Calculated properties

[PBEsol] Ag3Al5 in Cm, no. 8 (remark: without LO-TO splitting): highest zone-center phonon = 341 cm⁻¹
[PBEsol] PdSi2 in Pnnm, no. 58 (remark: without LO-TO splitting): highest zone-center phonon = 437 cm⁻¹
[PBEsol] Ti2WCr3 in P4/mmm (remark: without LO-TO splitting): highest zone-center phonon = 294 cm⁻¹
[HSE12s] Au2NiSn in P4/mmm, no. 123 (remark: without LO-TO splitting): highest zone-center phonon = 177 cm⁻¹
[PET-OMAD-S (machine-learned potential)] AuNaS in Cmcm, no. 63 (remark: without LO-TO splitting): highest zone-center phonon = 352 cm⁻¹
[r²SCAN] Sr2NbIrO6 in Fm-3m (remark: without LO-TO splitting): highest zone-center phonon = 848 cm⁻¹
[LDA] Au2HgSiS2Se2 in Fmm2, no. 42 (remark: without LO-TO splitting): highest zone-center phonon = 456 cm⁻¹
[PBEsol] CuBSi4N4 in P-43m (remark: without LO-TO splitting): highest zone-center phonon = 1269 cm⁻¹
[HISS] Ca8Pd in Fm-3m, no. 225 (remark: without LO-TO splitting): highest zone-center phonon = 194 cm⁻¹
[r²SCAN+D3(BJ)] C12H14Ru in P2_12_12_1, no. 19, at 1.5 GPa (remark: without LO-TO splitting): highest zone-center phonon = 3216 cm⁻¹
[PBEsol+D3] tetragonal MgF2 (remark: without LO-TO splitting): highest zone-center phonon = 519 cm⁻¹; vs measured: highest zone-centre phonon = 515 cm⁻¹ (polarized Raman scattering at room temperature)
[MACE-MPA-0 (machine-learned potential)] Mn2Fe3Ni2 in I4mm, no. 107 (remark: without LO-TO splitting): highest zone-center phonon = 260 cm⁻¹